DFT (r2SCAN) gives HoVO3 (space group Pnma) a calculated density of 7.91 g/cm3 and a decomposition energy (negative if stable) of -44 meV atom⁻¹.
r²SCAN+rVV10 predicts that demicheleite-(Cl) (BiSCl) (space group Pnma) has an ε(0) of 37.4.
r²SCAN+rVV10 predicts that Tl3InCl4 (space group Im-3m) has a calculated density of 6.64 g/cm3, a decomposition energy (negative if stable) of 25 meV atom⁻¹ and a cohesive energy Ec of 3.02 eV/atom.
DFT (r2SCAN) predicts that Ba3Sr2Ge3 (space group Fmm2) has a calculated density of 4.62 g/cm3, a decomposition energy (negative if stable) of 29 meV atom⁻¹, a cohesive energy Ec of 3.32 eV/atom and a Fermi-level density of states of 0.11 per eV per atom.
hybrid DFT (HSE06) gives inverse spinel Mg2SnO4 (space group Imma) a formation energy from the elements of -2.33 eV/atom.
DFT (r2SCAN) predicts that Mo2Ir6B (space group P-3m1) has a calculated VBM–CBM gap of 0.00 eV.
rev-vdW-DF2 predicts that BaI2F (space group P4/nmm) has a formation energy from the elements of -2.20 eV/atom.
DFT (r2SCAN) predicts that Ga2Al4O9 (space group P-3c1) has a decomposition energy (negative if stable) of 13 meV atom⁻¹ and a cohesive energy Ec of 5.92 eV/atom.
PBEsol with the coupling to phonons gives Ra2Pd2Ag (space group Immm) a linear specific heat coefficient of 6.58 mJ/(mol K²).
DFT (r2SCAN) gives BaPdAs (space group P63/mmc) a calculated VBM–CBM gap of 0.00 eV.
DFT (r2SCAN) predicts that SmRuGe (space group Pnma) (remark: 4f moments left out) has a magnetic moment per atom of 0.00 Bohr magnetons per atom.
r²SCAN, from the optical spectrum predicts that CrB4 (space group Pnnm) has an ωp,intra of 2.20 eV.
DFT (r2SCAN) predicts that RaBaCu4As4 (space group C2/m) has a spectral width of the transparent region above the lowest plasmon frequency of 0.00 eV, a hyperbolic bandwidth of 0.17 eV, a C* of 5, a perceptual lightness L* of 58, a colour coordinate a* of 4 and a CIE 1976 colour parameter b* of -2.
DFT (r2SCAN) predicts that α-TeO2 (space group P41212) has an ε∞ of 5.01, a min ω_opt(Γ) of 57 cm^-1, a highest zone-centre vibrational frequency including the LO shift of 800 cm^-1 and a mean polar phonon frequency of 138 cm^-1. When it is measured, the electronic permittivity is 5.38 (alpha, tetragonal paratellurite, single crystal, along c, 300 K, FT-IR reflectance).
DFT (r2SCAN) predicts that B1 LaS has a r2SCAN resistivity of a square wire of width 8 nm at 300 K of 29.2 μΩ-cm.
DFT (r2SCAN) predicts that PaPt5 (space group F-43m) has an electron-phonon resistivity at 300 K of 35.4 μΩ-cm.